{"formula": "tetragonal Ga2InBP4", "sg": "P-4m2", "xc": "PBEsol", "volume per atom [Å³/atom]": 18.9}
{"formula": "orthorhombic PdCo6Fe", "sg": "Pmm2", "xc": "EAM (force field)", "volume per atom [Å³/atom]": 11.7}
{"formula": "tetragonal Au4MgSb2", "sg": "P42/mnm", "xc": "PBEsol", "volume per atom [Å³/atom]": 21.3}
{"formula": "cubic Al2Pd", "sg": "Fm-3m", "case": "(110)-plane biaxial strain: -1%", "xc": "r2SCAN", "volume per atom [Å³/atom]": 17.0}
{"formula": "monoclinic Mn3AsCl2Br", "sg": "Pm", "case": "(010)-plane biaxial strain: -0.5%", "xc": "PBEsol", "volume per atom [Å³/atom]": 27.2}
{"formula": "monoclinic Bi2FeF8", "sg": "C2/m", "case": "(001)-plane biaxial strain: +0.5%", "xc": "HSE06", "volume per atom [Å³/atom]": 15.0}
{"formula": "Lu2CrAlO6", "sg": "P4/mmm", "xc": "CHGNet 0.3.0 (machine-learned potential)", "remark": "not the ground state", "volume per atom [Å³/atom]": 10.6}
{"formula": "cubic InCuAu4", "sg": "F-43m", "xc": "PBEsol", "volume per atom [Å³/atom]": 18.6}
{"formula": "ScPO4", "sg": "P6222", "xc": "MACE-MPA-0 (machine-learned potential)", "volume per atom [Å³/atom]": 18.0, "lab value": "ScPO4 (I41/amd): volume = 10.50 Å³/atom (diffraction)"}
{"formula": "Nb4Mo3Ru", "sg": "Pmmm", "case": "-1% biaxial strain in the (001) plane", "xc": "PBEsol", "volume per atom [Å³/atom]": 15.9}
{"formula": "VCo", "sg": "Pm-3m", "case": "-1.5% uniaxial strain along [111]", "xc": "LDA", "volume per atom [Å³/atom]": 11.2}
{"formula": "cubic In2Al6N", "sg": "Fm-3m", "xc": "PBEsol", "volume per atom [Å³/atom]": 16.8}
{"formula": "monoclinic PtTi2Se6", "sg": "C2/m", "case": "3 GPa", "xc": "r²SCAN+D3(BJ)", "volume per atom [Å³/atom]": 20.9}
{"formula": "monoclinic ordered Cu2GeSe1.5S1.5", "sg": "Pm", "xc": "r2SCAN", "volume per atom [Å³/atom]": 21.4}
{"formula": "CsK2AsO4", "sg": "I-42m", "case": "-1% uniaxial strain along [110]", "xc": "HSE06", "volume per atom [Å³/atom]": 20.6}
{"formula": "cubic SnNiRe", "sg": "P-43m", "case": "5 GPa", "xc": "PBEsol", "volume per atom [Å³/atom]": 16.0}
{"formula": "monoclinic ordered GaSn0.5Ge0.5SbTe4", "sg": "Pm", "xc": "r²SCAN+rVV10", "volume per atom [Å³/atom]": 30.1}
{"formula": "monoclinic Ga4Cu2La3", "sg": "C2/m", "xc": "PET-MAD-S 1.6 (machine-learned potential)", "volume per atom [Å³/atom]": 22.7}
{"formula": "monoclinic H2TeNF5", "sg": "P21", "xc": "LDA", "volume per atom [Å³/atom]": 10.7, "lab value": "volume = 12.69 Å³/atom (160 K, diffraction)"}
{"formula": "ZrMnPt2", "sg": "Pmmm", "xc": "PBEsol", "remark": "not the ground state", "volume per atom [Å³/atom]": 15.4}
{"formula": "B1 ZnO", "case": "[111] axis strained uniaxially by -1.5%", "xc": "PBEsol+D3(BJ)", "volume per atom [Å³/atom]": 9.5, "lab value": "unstrained ZnO (P63mc): volume = 11.80 Å³/atom (diffraction)"}
{"formula": "cubic Ir3Cr", "sg": "Pm-3m", "case": "[111] axis strained uniaxially by +1.5%", "xc": "PET-OMat-S (machine-learned potential)", "volume per atom [Å³/atom]": 14.0}
{"formula": "triclinic C31H16Br2N9", "sg": "P-1", "case": "1.5 GPa", "xc": "rVV10", "remark": "doubtful: the cell isn't fully relaxed", "volume per atom [Å³/atom]": 10.9, "lab value": "C31H16Br2N9 (P-1) at ambient pressure: volume = 12.22 Å³/atom (293 K, diffraction)"}
{"formula": "Co2Cu5Ni5", "sg": "C2/m", "case": "-0.75% biaxial strain in the (001) plane", "xc": "r2SCAN", "volume per atom [Å³/atom]": 10.9}
{"formula": "TiNi4Al5", "sg": "P4/mmm", "case": "-1% biaxial strain in the (001) plane", "xc": "MEAM (force field)", "remark": "doubtful: it relaxed to a cell whose proportions differ from the given one's by over 8%", "volume per atom [Å³/atom]": 12.9}
{"formula": "orthorhombic ordered Ga0.25Al0.75P0.5Sb0.5", "sg": "Amm2", "case": "[001] axis strained uniaxially by -3%", "xc": "HSE06", "volume per atom [Å³/atom]": 24.3}
{"formula": "rhombohedral ZrPbAl2O6", "sg": "R3", "case": "R3 chemical order, 50% hetero-pairs", "xc": "r2SCAN", "volume per atom [Å³/atom]": 11.4}
{"formula": "cubic CoRb2F6", "sg": "Fm-3m", "case": "[001] axis strained uniaxially by -1.2%", "xc": "MACE-MPA-0 (machine-learned potential)", "volume per atom [Å³/atom]": 18.3, "lab value": "unstrained CoRb2F6 (Fm-3m): volume = 16.82 Å³/atom (diffraction)"}
{"formula": "tetragonal NiPdZr4", "sg": "I422", "xc": "optB88-vdW", "volume per atom [Å³/atom]": 19.2}
{"formula": "orthorhombic PF3", "sg": "Ama2", "xc": "HSE06+D3", "remark": "doubtful: two programs disagree under rev-vdW-DF2", "volume per atom [Å³/atom]": 18.2}
{"formula": "rhombohedral Si7Ge2Sn5", "sg": "R3m", "xc": "SOGGA11", "volume per atom [Å³/atom]": 25.4}
{"formula": "monoclinic ordered ZnSiP1.5Sb0.5", "sg": "C2", "xc": "PBEsol", "volume per atom [Å³/atom]": 20.5}